Computed values

| Formula | Symmetry | System | Method | Remark | Result | experiment |
|---|---|---|---|---|---|---|
| Mg3ZnCd2S3Se3 | Cm | -3% uniaxial strain along [010] | DFT-PBE | - | harmonic average of the effective mass of holes over crystal directions 0.417 m_0; total energy per atom referenced to zero strain 4.105 meV per atom; stress along the uniaxial loading direction (positive for tension) -1.685 GPa | - |
| Mg2CrSO8 | Amm2 | - | DFT-PBE | doubtful | harmonic average of the effective mass of holes over crystal directions 1.986 m_0 | - |
| Mg2PBr | R3m | - | DFT (LDA) | doubtful: the gap is so narrow that the bands may be inverted | harmonic average of the effective mass of holes over crystal directions 0.301 m_0 | - |
| ordered Rb0.75Cs0.25Cl0.75I0.25 | Pm-3m | -2% uniaxial strain along [110] | DFT-PBE | - | harmonic average of the effective mass of holes over crystal directions 1.443 m_0; total energy per atom referenced to zero strain 0.781 meV per atom; stress along the uniaxial loading direction (positive for tension) -0.259 GPa | - |
| Ga2SbBr | Cm | - | PBE+D3 | - | harmonic average of the effective mass of holes over crystal directions 0.720 m_0 | - |
| PbCaZr2O6 (lead calcium zirconium oxide) | Cmmm | - | r2SCAN+rVV10 | - | harmonic average of the effective mass of holes over crystal directions 0.523 m_0; VRH shear modulus G 90.47 GPa; Hill-averaged Young's modulus 229.7 GPa; Poisson's ratio from the Hill-averaged bulk and shear moduli 0.269; longitudinal acoustic velocity (polycrystalline average) 6.681 km/s | - |
| α-Ag3VO4 | - | +3% biaxial strain in the (001) plane, other dimensions held | DFT-PBEsol | - | harmonic average of the effective mass of holes over crystal directions 1.185 m_0; total energy per atom referenced to zero strain 7.327 meV per atom; average in-plane stress (tensile positive) 2.808 GPa | - |
| YSc2InN4 (yttrium scandium indium nitride) | R3m | +0.75% biaxial strain in the (0001) plane | DFT-PBE | doubtful | harmonic average of the effective mass of holes over crystal directions 0.554 m_0 | - |
| Mg2ZnO3 (magnesium zinc oxide) | P-6m2 | -0.5% biaxial strain in the (0001) plane | mBJ | - | harmonic average of the effective mass of holes over crystal directions 2.622 m_0 | - |
| Ag2ClI | P3m1 | - | LDA (VWN) | - | harmonic average of the effective mass of holes over crystal directions 0.425 m_0 | - |
| SnZrN2 (tin zirconium nitride) | Ima2 | - | DFT-PBE | - | harmonic average of the effective mass of holes over crystal directions 0.584 m_0 | - |
| Ti2Ni2AlSb (titanium nickel aluminum antimonide) | R3m | - | DFT-PBEsol | - | harmonic average of the effective mass of holes over crystal directions 0.819 m_0 | - |
| ordered Mg0.5Zn0.5S0.5Se0.5 | P3m1 | - | DFT-PBE | - | harmonic average of the effective mass of holes over crystal directions 0.524 m_0 | - |
| ordered InTe0.5Se0.5 | R3m | -4.5% biaxial strain in the (0001) plane | DFT (LDA) | - | harmonic average of the effective mass of holes over crystal directions 0.220 m_0 | - |
| ordered Sc0.25Ga0.5Al0.25N | P3m1 | - | DFT (r2SCAN) | - | harmonic average of the effective mass of holes over crystal directions 0.607 m_0 | - |
| ordered W0.5Mo0.5SSe | P3m1 | at 2 GPa | WC | - | harmonic average of the effective mass of holes over crystal directions 0.714 m_0 | - |
| Sn3GeO8 | Pmmm | - | DFT-PBEsol | - | harmonic average of the effective mass of holes over crystal directions 1.515 m_0 | - |
| Mg2HfSiO6 | R3 | - | DFT (LDA) | doubtful | harmonic average of the effective mass of holes over crystal directions 2.749 m_0 | - |
| Li3PO4 | Pmn21 | on the lattice of Li3VO4 | DFT (r2SCAN) | - | harmonic average of the effective mass of holes over crystal directions 3.554 m_0 | - |
| LaTiAsO6 | P312 | - | PBEsol+U | doubtful | harmonic average of the effective mass of holes over crystal directions 3.443 m_0 | - |
| ordered Mg0.125Zn0.875O | Pm | -1.5% uniaxial strain along [001] | DFT-PBEsol | - | harmonic average of the effective mass of holes over crystal directions 0.508 m_0 | - |
| BaGa2ZrO6 | P4/mmm | - | DFT-PBE | - | harmonic average of the effective mass of holes over crystal directions 1.103 m_0 | - |
| NaAgLu2O4 (sodium silver lutetium oxide) | I-4m2 | - | AM05 | - | harmonic average of the effective mass of holes over crystal directions 1.242 m_0 | - |
| LaYAl2O6 (lanthanum yttrium aluminum oxide) | I-42m | +1% biaxial strain in the (100) plane | DFT-PBE | - | harmonic average of the effective mass of holes over crystal directions 1.006 m_0 | - |
| CdSn2O3 (cadmium tin oxide) | C2/m | +1.2% uniaxial strain along [010] | DFT (r2SCAN) | - | harmonic average of the effective mass of holes over crystal directions 1.429 m_0; total energy per atom referenced to zero strain 1.199 meV per atom; stress along the uniaxial loading direction (positive for tension) 1.807 GPa | - |
| ordered Sn0.2Si0.8C | Imm2 | - | DFT-PBEsol | - | harmonic average of the effective mass of holes over crystal directions 0.586 m_0 | - |
| Sr2HfSnO6 (strontium hafnium tin oxide) | P4/mmm | - | rVV10 | doubtful | harmonic average of the effective mass of holes over crystal directions 1.394 m_0 | - |
| BaHF | F-43m | - | DFT (LDA) | - | harmonic average of the effective mass of holes over crystal directions 5.595 m_0; VRH shear modulus G 24.78 GPa; Hill-averaged Young's modulus 64.06 GPa; c11 79.41 GPa; c12 37.49 GPa | - |
| 2H-WSe2 | P63/mmc | - | PBE+D3(BJ) | - | harmonic average of the effective mass of holes over crystal directions 0.830 m_0 | WSe2 (2H (Bernal-stacked) bilayer, P63/mmc): hole mass = 0.38 m_e (few layers, 2 layers, scanning SET compressibility) |
| ordered InGa0.5Al0.5O3 | P-6m2 | +0.8% uniaxial strain along [0001] | DFT-PBE | doubtful | harmonic average of the effective mass of holes over crystal directions 1.984 m_0 | - |
| Bi3SbTe6 | - | freestanding sheet, -1.5% biaxial strain in its plane | PBE+D3(BJ) | - | harmonic average of the effective mass of holes over crystal directions 0.285 m_0; total energy per atom referenced to zero strain 3.864 meV per atom; average in-plane stress (tensile positive) -1.283 N/m | - |
| ordered In0.125Al0.875N | P3m1 | - | LAK | - | harmonic average of the effective mass of holes over crystal directions 0.878 m_0 | - |